[the study of a defect in HSE06 (in r2SCAN+rVV10's lattice)] CdC4N2H4Cl2 (C2/m), O_N: defect's deepest level by HSE06, from the nearer band edge = 1.51 eV, dopant donor level below the conduction-band bottom, by HSE06 = 2.40 eV
[r2SCAN+rVV10] Rb4ZrSe4 (P42/nmc): density = 3.65 g/cm³, energy above competing phases = -29 meV/atom, cohesive energy = 3.74 eV/atom
[r2SCAN] LiPdAl2 (Fm-3m), (111) slab: work function = 3.37 eV
[r2SCAN] Y3Co2Si7 (Cmmm): volume = 16.5 Å³/atom
[r2SCAN+rVV10] chalcopyrite AgGaTe2, treated as non-magnetic: volume = 30.1 Å³/atom; vs observed: AgGaTe2 (I-42d): volume = 29.51 Å³/atom (diffraction)
[r2SCAN+rVV10] Y3Cu4Sn4 (Immm): bulk modulus = 92 GPa
[HSE06] Ag8RhV7F48 (R-3): calculated band gap = 0.71 eV
[r2SCAN+rVV10] P4O9 (R-3c), (01-12) slab: surface energy = 0.19 J/m2
[r2SCAN] HfZr2C2 (C2/c), (10-1) slab: work function = 3.23 eV
[r2SCAN] Fe2Si (P-3m1), V_Fe (q = 0), in the iron-rich limit: defect formation energy = 0.86 eV
[the RPA on parting layers (on PBEsol's orbitals, with r2SCAN+D4's spacing and relaxation)] MoO2Br2 (Cc): exfoliation energy by the RPA = 11.6 meV/Å²
[r2SCAN] CuNb3O8 (P21/c): density = 5.63 g/cm³, energy above competing phases = 18 meV/atom, cohesive energy = 6.40 eV/atom
[r2SCAN] Nb2Mo3Ga3 (P63/mcm), (11-20) surface: work function = 4.54 eV
[r2SCAN+rVV10] Zn2GeSiN4 (P21): energy of formation = -0.70 eV/atom
[r2SCAN] Ag2InAlTe4 (I-4): bulk modulus = 44 GPa
[G0W0@r2SCAN (with r2SCAN's spin-orbit coupling added)] PbTi2O5 (Pmmn): calculated least direct gap by G0W0 with spin-orbit coupling = 4.27 eV, calculated excess of the least direct gap over the band gap by G0W0 with spin-orbit coupling = 0.20 eV
[HSE06] Ca2BiScO6 (P21/c): volume = 12.8 Å³/atom
[HSE06+D3] ScSbS3 (P21/m): net moment = 0.00 μB/atom
[r2SCAN] SrPbO2 (P21/m): bulk modulus = 22 GPa
[r2SCAN] MgP2 (Pna21): shear modulus = 25 GPa, Young's modulus = 65 GPa
[r2SCAN] Sr2CrMoO6 (I4/m): net moment = 0.20 μB/atom
[r2SCAN+U (on a learned potential's structures, which DFT didn't relax again where its forces were small, with any size correction from that potential's own relaxations)] hexagonal FeInO3 (P63/mmc) (remark: here with no correction for the supercell's size): migration barrier for O by vacancies along the easiest path = 1.27 eV
[G0W0@r2SCAN] Tl2Zr(BO3)2 (R-3m): calculated band gap by G0W0 = 5.50 eV
[r2SCAN] FeGa35N36 (P3m1): density = 6.08 g/cm³, energy above competing phases = 8 meV/atom, cohesive energy = 4.47 eV/atom